DFT results

PbHgS2 [P3m1] was studied in PET-OMat-S+D3(BJ) (machine-learned potential), where its V/N equals 28.9 Å³/atom. Within PBE, HfN [P63/mmc] (started as P63/mmc) is found to have a cell parameter a of 3.156 angstrom, a c of 5.446 angstrom, a mass density of 13.61 g/cm^3, a mean NN distance of 2.274 angstrom and a closest interatomic contact involving hafnium of 2.274 angstrom. In the lab, HfN (Fm-3m) shows a density of 14 g/cm³. BIT (Bi4Ti3O12) [C2/m] (at a pressure of 4 GPa) was studied in PBE, where its effective mass of electrons equals 0.62 mₑ. Within PBEsol, InGa2P2As [Imm2] is found to have an effective mass of electrons of 0.06 mₑ. Within PBEsol, CdVO3 [Cmcm] is found to have a net spin moment of 0.20 μ_B/atom. As measured, CdVO3 (Pnma) has a net moment of 0.2 μB/atom (roughly, at 2 K, by SQUID magnetometry, on a polycrystal). ordered HgS0.25Se0.75 [Pm] was studied in SevenNet-0 (machine-learned potential), where its arithmetic mean of the Voigt and Reuss shear moduli equals 9.08 GPa and its modulus of elasticity (Hill average) equals 25.46 GPa. VNb5N6 [P-6m2] was studied in PBE, where its DOS within ~0.4 eV of EF equals 0.278 states/eV per atom. Within PBE, orthorhombic zinc silicon nitride ([100] axis strained by +1.5%, remaining dimensions unchanged) is found to have a hole effective mass (harmonic mean over directions) of 1.145 mₑ. Within SevenNet-l3i5 (machine-learned potential), rutile-type zinc difluoride is found to have a c44 of 30.89 GPa, a Poisson's ratio νH in the Hill approximation of 0.349, a polycrystalline longitudinal elastic wave velocity vl of 5.486 km s⁻¹, a transverse wave speed cT in a polycrystalline solid of 2.640 km s⁻¹ and a Debye temperature derived from elastic moduli of 383.5 K. In the lab, ZnF2 (P42/mnm) shows a C44 of 39.5 GPa, a Poisson's ratio of 0.334 (rutile, 296 K, Hill average from single-crystal elastic constants, ultrasonic pulse), a longitudinal speed of sound of 5.737 km/s (rutile, 298 K, Hill average of single-crystal constants, ultrasonic pulse), a transverse speed of sound of 2.818 km/s (rutile, 298 K, Hill average of single-crystal constants, ultrasonic pulse) and a Debye temperature of 280 K (rutile, powder, effective value, low temperature, Mössbauer and specific heat). ordered MgS0.5Te0.5 [P3m1] (under biaxial strain of +1% in the (11-20) plane) was studied in PBE, where its V/N equals 29.3 Å³/atom. ilmenite sodium metaantimonate was studied in GLLB-SC (remark: doubtful), where its hole effective mass (harmonic mean over directions) equals 5.581 mₑ. YCoGa5 [P4/mmm] was studied in PET-OMAD-S (machine-learned potential), where its V/N equals 16.6 Å³/atom. Within PBE+D3(BJ), HfMoS4 [Pm] (under biaxial strain of +1% in the (001) plane) is found to have a cell parameter a of 5.891 angstrom, a unit cell dimension b of 3.334 angstrom, a c of 6.132 angstrom, a mass density of 5.847 g/cm^3, a mean NN distance of 2.451 angstrom and a shortest Hf–neighbor distance in the first coordination shell of 2.514 angstrom. B1 titanium monocarbide was studied in PBEsol, where its DOS within ~0.2 eV of EF equals 0.151 states/eV per atom, its ⟨vF⟩ equals 5.609 10⁵ m/s, its arithmetic mean of the Voigt and Reuss shear moduli equals 190.2 GPa, its modulus of elasticity (Hill average) equals 461.0 GPa, its c11 equals 556.4 GPa and its c12 equals 121.8 GPa. In the lab, it shows a shear modulus of 186 GPa (face centered cubic), a Young's modulus of 450 GPa, a C11 of 513 GPa (single crystal, 298 K) and a C12 of 113 GPa (cubic, single crystal, 298 K). iron(III) oxyfluoride (FeOF) [Pmn2_1] (under biaxial strain of -2.4% in the (001) plane) was studied in LDA, where its largest local spin magnetic moment μ_spin equals 3.775 μ_B. Experiment gives unstrained FeOF (tetragonal, P42/mnm) an ordered moment of 4.8 μB (for Fe, neutron diffraction). alpha-HScO2 [Pnma] was studied in MACE-MPA-0 (machine-learned potential), where its V/N equals 10.0 Å³/atom. InGaZnO4 [R3m] was studied in PBE, where its cell parameter a equals 3.356 angstrom, its c equals 26.11 angstrom, its mass density equals 6.140 g/cm^3, its mean NN distance equals 2.009 angstrom, its shortest In–neighbor distance in the first coordination shell equals 2.216 angstrom and its distance from In to its farthest first-shell neighbor equals 2.220 angstrom. In the lab, InGaZnO4 (amorphous) shows a density of 5.9 g/cm³ (film, X-ray reflectivity). W2MoSi6 [C222] (+1.6% biaxial strain in the (100) plane) was studied in PBEsol, where its V/N equals 13.6 Å³/atom. Pt3CoSi4 [P2_1/m] (+3% biaxial (010) strain at constant perpendicular cell length) was studied in PBEsol, where its mean NN distance equals 2.388 angstrom, its shortest Si–neighbor distance in the first coordination shell equals 2.337 angstrom and its distance from Si to its farthest first-shell neighbor equals 3.110 angstrom. CoBi2GeO6 [R3] (under biaxial strain of -1.5% in the (0001) plane) was studied in LDA, where its DOS within ~0.2 eV of EF equals 0.630 states/eV per atom, its degree of spin polarisation around EF equals -99.05 %, its largest local spin magnetic moment μ_spin equals 2.472 μ_B, its strain-induced change in total energy equals 5.463 meV atom⁻¹ and its average of the two in-plane principal stresses (tension taken as positive) equals -4.729 GPa. Within PBEsol, GaAlN2 [F-43m] is found to have a V/N of 10.9 Å³/atom. LuAgS2 [I41/amd] (-1.6% biaxial strain in the (100) plane) was studied in PBEsol, where its V/N equals 19.7 Å³/atom. Within HSE06@PBE, a free-standing 2D crystal of HfSTe (biaxial strain ε∥ = +2.25%) (remark: doubtful) is found to have an ionization potential of 5.82 eV. Within r2SCAN, CaCrO3 [Pnma] is found to have a net spin moment of 0.40 μ_B/atom.